Calculated properties

Formula  Symmetry  System  Functional  Remark  Result  expt.
Li2BrI  P4/mmm  -  r²SCAN  -  volume per atom 23.9 Å^3/atom  -
AuCd2InS4 (gold cadmium indium sulfide)  I-42m  -  r²SCAN  -  theoretical band gap Eg 0.49 eV  -
Ta6FeBi2 intermetallic  P-62m  in the unit cell of Ta6FeSb2  GGA-PBEsol  -  B0 213 GPa  -
CFC-13  Cmc2_1  under 4.5 GPa pressure  DD-r2SCANH  -  theoretical Eg^dir 11.74 eV  -
silicon diselenide  I-42d  -  DFT-LDA  -  elastic stiffness coefficient c33 44.03 GPa; elastic stiffness coefficient c44 31.53 GPa; polycrystalline Poisson's ratio ν (Hill average) 0.250; speed of sound (longitudinal, polycrystalline) 3.369 km s⁻¹; transverse wave speed cT in a polycrystalline solid 1.944 km s⁻¹; Debye temperature from elastic wave velocities 221.9 K  -
MgVH6 (magnesium vanadium hydride)  R-3m  -  RPA@PBEsol  doubtful: it includes the strain energy of another functional's geometry  E_f 0.41 eV per atom  -
Sr2SH2  P-3m1  +2.25% shear deformation between [1-100] and [0001]  HSE06+BSE  -  binding energy of the first direct exciton 0.674 eV; lowest bright exciton energy 3.318 eV; strong-absorption edge at α = 10 × 10⁴ cm⁻¹ 3.251 eV; reflectivity R(λ = 589 nm) 15.02 %; index of refraction at 589 nm 2.265  -
In5GaP6 (indium gallium phosphide)  P3m1  -  r²SCAN  -  theoretical Eg^dir 0.834 eV  -
Rb2KAg3Sb2  R-3m  +2% biaxial strain in the (10-10) plane  GGA-PBEsol  -  theoretical Eg^dir 1.343 eV  -
Al2W2O7  C2/m  at 5 GPa  r²SCAN  -  volume per atom 10.7 Å^3/atom  -
C28H18P6  P-1  -  MVS  doubtful  harmonic mean of the directional hole effective masses 0.677 mₑ  -
Ga6NPAs4  Pm  -  MS2  doubtful: it includes the strain energy of another functional's geometry  E_f -0.28 eV per atom  -
Mo2FePt9 intermetallic  P4/mmm  -  HSE  -  theoretical band gap Eg 0.00 eV  -
B1 yttrium mononitride  -  uniaxial strain ε = -1% along [001]  GGA-PBEsol  -  volume per atom 14.2 Å^3/atom  unstrained YN (Fm-3m): volume 14.50 Å³/atom (diffraction)
Ba2YAgO4 (barium yttrium silver oxide)  P4/mmm  under 10 GPa pressure  HSE  -  ΔV/V -9.614 %  -
BiCu2Ba2SbF2  P4mm  -  OFR2  doubtful: it includes the strain energy of another functional's geometry  E_f -1.69 eV per atom  -
MgV2O5 (magnesium vanadium oxide)  Cmcm  +1.12% shear deformation between [001] and [100]  r²SCAN  -  avg. NN distance rNN 1.804 Å; smallest first-neighbour distance of vanadium 1.633 Å; longest V bond length in the first coordination shell 1.633 Å  -
Sn4Pb2STe5  P3m1  -  MACE-MPA-0 (machine-learned potential)  -  volume per atom 32.5 Å^3/atom  -
Ir2NiSn intermetallic  P4/mmm  in the unit cell of Co2NiSn  DFT-LDA  -  electronic density of states near the Fermi level (within about 0.2 eV) 0.667 states/eV per atom; ⟨vF⟩ 4.009 10⁵ m/s; maximum site-projected spin moment 0.000 Bohr magnetons  -
C18H24N2O4  P-1  -  rVV10  -  harmonic mean of the directional hole effective masses 1.480 mₑ  -
Na2NbVS4 (sodium niobium vanadium sulfide)  P-6m2  -  GGA-PBEsol  -  elastic stiffness coefficient c13 38.36 GPa; elastic stiffness coefficient c33 149.8 GPa; elastic stiffness coefficient c44 44.52 GPa; polycrystalline Poisson's ratio ν (Hill average) 0.234; speed of sound (longitudinal, polycrystalline) 6.243 km s⁻¹; transverse wave speed cT in a polycrystalline solid 3.681 km s⁻¹  -
Hf3SnO2 (hafnium tin oxide)  C2/m  -  SevenNet-0 (machine-learned potential)  -  volume per atom 15.8 Å^3/atom  -
AlGaBSb3  Cc  P1-type order, 71% pairs of dissimilar atoms  DFT-LDA  doubtful: it includes the strain energy of another functional's geometry  relative energy vs. Cm ordering -19.00 meV/atom  -
Zr5SSe5Te4  P3m1  -  rev-vdW-DF2  -  electronic density of states near the Fermi level (within about 0.4 eV) 0.311 states/eV per atom  -